First-principles data

rhombohedral In₂Ga₃N₅ (R3m) by r2SCAN meta-GGA -> lattice parameter along the a axis 3.322 Å, unit-cell parameter c 41.07 Å, crystal density 6.460 g/cm³, mean NN distance 1.995 Å
rhombohedral lithium indium ditelluride (R-3m) by DFT (PBEsol) -> frequency of the lowest Γ-point optical mode (negative values denote imaginary frequencies) 45.86 cm⁻¹
CsCl-type SiRu (Pm-3m) by DFT (PBE) -> ΔH_f -0.60 eV/atom; vs observed: SiRu (phase not stated): formation enthalpy -84.5 kJ/mol, or -0.438 eV/atom (298 K)
rhombohedral AgBiO₂ (R-3m), (0001)-plane biaxial strain: +0.5% by PBE+D3(BJ) -> electron effective mass 0.44 m₀
MnCoPtPd (Pmmm) by MACE-MPA-0 (machine-learned potential) (remark: without LO-TO splitting) -> maximum zone-center phonon frequency (no LO-TO splitting) 210 cm⁻¹
L10 NiPt by PET-OMat-S (machine-learned potential) -> atomic volume 13.3 Å³/atom
monoclinic LiMoP₂O₈ (P2₁/c), under uniaxial strain of -4.5% in the [100] direction by DFT (PBE) -> net spin moment 0.08 Bohr magnetons per atom
Ba4HfZr3O12 (Im-3m), -1% biaxial strain in the (001) plane by DFT-LDA -> atomic volume 14.1 Å³/atom
monoclinic Zr₃Si₃N₈ (C2) by HSE06@PBE -> calculated E_g 2.85 eV
monoclinic HfNbTi₂O₈ (Cm) by r2SCAN meta-GGA (remark: doubtful) -> N(E) within ~0.4 eV of E_F 0.338 states/eV per atom
tetragonal BaSnO₂ (P4mm) by HSE06@PBE -> calculated E_g 1.37 eV
tetragonal BaY₂Mn₂O₇ (I4/mmm) by PBE+U -> atomic volume 12.9 Å³/atom
rhombohedral scandium orthoaluminate (R-3) by DFT-LDA -> bulk modulus K 223 GPa; vs observed: ScAlO3 (Pnma): bulk modulus 218 GPa (isothermal equation of state from diffraction to 5.2 GPa)
Ga4AlN5 (I-4m2) by r2SCAN meta-GGA -> static k value 9.5
orthorhombic TaWAs₂ (Pmm2) by DFT (PBEsol) -> N(E) within ~0.2 eV of E_F 0.410 states/eV per atom, avg. Fermi velocity v_F 4.419 10⁵ m/s
cubic Li₂NaAs (Fm-3m) by SCAN -> ΔH_f -0.70 eV/atom